Computed values

[DFT-r2SCAN] Fe₂La₂N₅ (space group P4/mmm): net magnetization = 0.00 μB per atom
[DFT-r2SCAN] PbAgSm (space group P6₃mc) (remark: 4f moments left out): net magnetization = 0.00 μB per atom
[DFT-HSE06] Ba2ZrO3(TeO3) (space group R3): theoretical band gap Eg = 3.64 eV
[DFT-PBE] Gd5P3Se3 (space group Pmmm): net magnetization = 0.00 μB per atom
[DFT-r2SCAN] KNbF6 (space group Fm-3m): V/N = 23.6 Å^3/atom [measured: KNbF6 (P-4c2): volume 16.85 Å³/atom (diffraction)]
[r2SCAN+rVV10] RbTmS2 (space group R-3m): ΔHf = -2.18 eV per atom
[DFT-r2SCAN] CoNa₅O₄ (space group C2): largest atomic magnetic moment = 2.68 μ_B, μ0M = 0.00 T, energy of the lowest non-ferromagnetic order relative to the ferromagnetic state = -1 meV per magnetic atom
[DFT-PBEsol] anti-CdI2-type dititanium monoxide: theoretical band gap Eg = 0.00 eV